DFT results

C32H26O6 [P-1] by HSE06 hybrid DFT => calculated energy band gap 3.0 eV
Pb2MnI6 [P-31m] by HSE06 hybrid DFT => calculated energy band gap 3.2 eV
CsNa2TlF6 [R3] by HSE06 hybrid DFT => calculated energy band gap 5.3 eV
HgGe2S2 [R-3m] by HSE06 hybrid DFT => calculated energy band gap 0.5 eV
Tl2Pt(CN)4 [P21/c] by HSE06 hybrid DFT => calculated energy band gap 3.4 eV
KCuZrSe3 [Cmcm] by r2SCAN meta-GGA => calculated energy band gap 0.5 eV [measured: band gap 0.9 eV (powder, diffuse reflectance)]
Nb2SSe2 [P2_1/m] by HSE06 hybrid DFT => calculated energy band gap 0.0 eV
Br3KNaRb [P2_1/m] by HSE06 hybrid DFT => calculated energy band gap 5.1 eV
O9P3TlZn [Pbcm] by HSE06 hybrid DFT => calculated energy band gap 5.7 eV
Au2SnTb2 [P4/mbm] by HSE06 hybrid DFT (remark: 4f levels left out) => calculated energy band gap 0.0 eV
O6PdSr2Te [C2/m] by HSE06 hybrid DFT => calculated energy band gap 3.2 eV
C19H10ClNO4 [Cc] by HSE06 hybrid DFT => calculated energy band gap 2.0 eV